Calculated properties

[HISS] C2Cl3N in Cmc21, at 3 GPa: mean electron effective mass = 1.04 m_e
[MS-PBEl] C4MoSi2Zr in P3m1: density of states within about 0.4 eV of the Fermi level = 0.307 states/eV per atom
[WC] B2 PuS: net magnetic moment = 2.92 μB/atom
[HSE06 hybrid DFT] potassium lutetium telluride KLuTe4 in P4/nbm: computed band gap = 0.39 eV
[DFT (PBEsol)] TiV2Mn intermetallic in Fm-3m: volume = 12.7 Å³/atom
[mBEEF] Ca3Cu3Ga6SiSn2 in C2: density of states within about 0.4 eV of the Fermi level = 0.239 states/eV per atom
[DFT (PBEsol)] chalcopyrite CdSnP2 in I-42d: volume = 25.0 Å³/atom
[HSE06 hybrid DFT] magnesium zirconium titanium oxide Mg2ZrTiO6 in R3, (11-20) in-plane biaxial strain of +3%, no out-of-plane cell relaxation: computed band gap = 5.18 eV
[SevenNet-0+D3(BJ) (machine-learned potential)] CO2 in P4_2/mnm, 4 GPa: elastic constant C44 = 15.93 GPa, Poisson's ratio (Hill average) = 0.348; vs observed: CO2 (Pa-3) at ambient pressure: Poisson's ratio 0.26 (80 K)
[LAK] WAl5 intermetallic in R32: density of states within about 0.2 eV of the Fermi level = 0.244 states/eV per atom
[MGGAC] barium niobium oxide BaNbO3 in P6_3/mmc: density of states within about 0.4 eV of the Fermi level = 0.211 states/eV per atom
[MACE-MPA-0 (machine-learned potential)] CaNi2AlIn intermetallic in I-4m2: lowest optical phonon at the zone centre (negative if imaginary) = 102.9 cm⁻¹
[r2SCAN meta-GGA] Na2ZnBr2I2 in P1: shear modulus (Hill average) = 2.34 GPa, Young's modulus (Hill average) = 6.40 GPa, Poisson's ratio (Hill average) = 0.364, longitudinal speed of sound in a polycrystal = 1.820 km/s, transverse speed of sound in a polycrystal = 0.841 km/s
[mTASK] K2SeSnTe in P2_1/m (remark: doubtful): onset of strong absorption (10 per μm) = 1.972 eV, reflectance at 589 nm = 31.60 %
[vdW-DF2] Ca2MgSi2O7 in P-421m: computed smallest direct gap = 5.078 eV
[DFT (PBEsol)] SrMnRhAs2 in F222: net magnetic moment = 0.00 μB/atom
[DFT (PBEsol)] NiAgSn2 intermetallic in P2_1/m: formation energy = -0.07 eV/atom
[MACE-MPA-0 (machine-learned potential)] WCd12 intermetallic in Im-3: bulk modulus = 54 GPa
[BEEF-vdW] Cd3SSe3Sn2Te in Cm: hole mass (harmonic mean over directions) = 1.292 m_e
[GW (G0W0 from HSE06)] cadmium mercury sulfide Cd2HgS3 in Imm2: computed band gap = 1.70 eV
[rVV10] C5H5FIN in P2_1/m: volume = 13.4 Å³/atom
[GW (G0W0 from PBE)] Mo2S2SeTe in P3m1, biaxial ε_∥ = -1%, (0001) plane: computed smallest direct gap = 1.623 eV
[SevenNet-0 (machine-learned potential)] Ti3Al in P63/mmc, -2.4% biaxial strain in the (10-10) plane: volume = 16.4 Å³/atom; vs observed: unstrained Ti3Al (P63/mmc): volume 16.72 Å³/atom (300 K, diffraction)
[DFT (PBEsol)] Ti2NbWC3 in Cm: density of states within about 0.2 eV of the Fermi level = 0.385 states/eV per atom
[MACE-MPA-0 (machine-learned potential)] AuO2SeTl5 in P4/mmm: formation energy = -0.37 eV/atom
[GW (G0W0 from HSE06)] Ag3AsK3Sb in R3m, 1.5 GPa: onset of strong absorption (10 per μm) = 2.355 eV, reflectance at 589 nm = 31.01 %, refractive index at 589 nm = 3.478, extinction coefficient at 589 nm = 0.337, refractive index at 193 nm = 1.047, extinction coefficient at 193 nm = 1.513
[DFT (PBEsol)] Mn3Pt5 intermetallic in P2/m: bulk modulus = 215 GPa
[PET-MAD-S 1.6 (machine-learned potential)] CdSeTeZn in R3m, lattice parameters set to MgZnSeTe values (remark: without LO-TO splitting): highest zone-center phonon frequency = 192 cm-1
[r2SCAN+D3(BJ)] aluminum gallium lead bromide AlGaPbBr6 in R3: mean electron effective mass = 2.04 m_e
[HSE06 hybrid DFT] AgAuSnO2 in C2/c: computed band gap = 1.44 eV
[PET-OMat-S (machine-learned potential)] vanadium cobalt germanide V3Co4Ge4 in Immm: lowest optical phonon at the zone centre (negative if imaginary) = -63.78 cm⁻¹
[rVV10] C14H14Cl2N2O4Pt in C2/c: mean electron effective mass = 3.72 m_e